DFT-PBEsol predicts that CsYZnSe₃ in Cmcm has a computed Eg (direct) of 2.05 eV. When it is measured, the band gap is 2.41 eV ((010) face, optical).
HSE06+D3 predicts that orthorhombic YF3 in Pnma has a computed Eg (direct) of 10.33 eV.
revPBE+D3 gives tolbachite (CuCl₂) a computed Eg (direct) of 0.59 eV.
HSEsol gives Cd2SiO4 in Fddd a computed Eg (direct) of 3.35 eV.
DFT-HSE06 gives chalcopyrite CdSnAs₂ a computed Eg (direct) of 0.25 eV. In the lab, it shows a band gap of 0.26 eV (chalcopyrite, 0 K).
CAM-B3LYP predicts that zircon-type LuVO4 in I41/amd (on the r2SCAN structure) has a computed Eg (direct) of 7.61 eV. When it is measured, the band gap is 3.8 eV (single crystal).
rVV10 predicts that tetragonal scheelite BiVO₄ has a computed Eg (direct) of 2.17 eV.
r²SCANh gives CdSiP2 in I-42d (on the r2SCAN structure) a computed Eg (direct) of 2.07 eV. As measured, CdSiP2 (I-42d) has a smallest direct gap of 2.71 eV (300 K, reflectance spectra).
revPBE gives olivine-type Tm₂ZnS₄ (remark: 4f levels left out) a computed Eg (direct) of 2.51 eV. In experiments on it, the band gap is 3.6 eV (olivine type).
DFT-HSE06 predicts that CsCdInTe₃ in C2/c (structure relaxed with r2SCAN+rVV10) has a computed Eg (direct) of 2.11 eV. In the lab, CsCdInTe3 (C2/c) shows a band gap of 1.78 eV (monoclinic).
r²SCAN0 predicts that CsInCl₃ in I4/m has a computed Eg (direct) of 3.94 eV. In the lab, it shows an optical gap of 2.9 eV (charge-ordered distorted double perovskite, 300 K, optical absorbance in diamond anvil cell).
PBE0 predicts that alpha-BiB₃O₆ has a computed Eg (direct) of 6.56 eV.
LC-ωPBE predicts that Rb2In2(Te4O10)(TeO3)2 in P-1 (on the r2SCAN structure) has a computed Eg (direct) of 9.60 eV.
r²SCAN0 predicts that monoclinic Li2ZrO3 in C2/c has a computed Eg (direct) of 6.76 eV. When Li2ZrO3 (C2/c) is measured, the smallest direct gap is 5.5 eV (powder, UV-vis diffuse reflectance).
HSE06+D3 predicts that cubic CsPbCl₃ in Pm3̄m has a computed Eg (direct) of 2.65 eV.
DD-RSH-CAM with spin-orbit coupling predicts that KSbSe₂ in P1̄ (structure relaxed with r2SCAN+rVV10) has a computed Eg (direct) of 2.41 eV.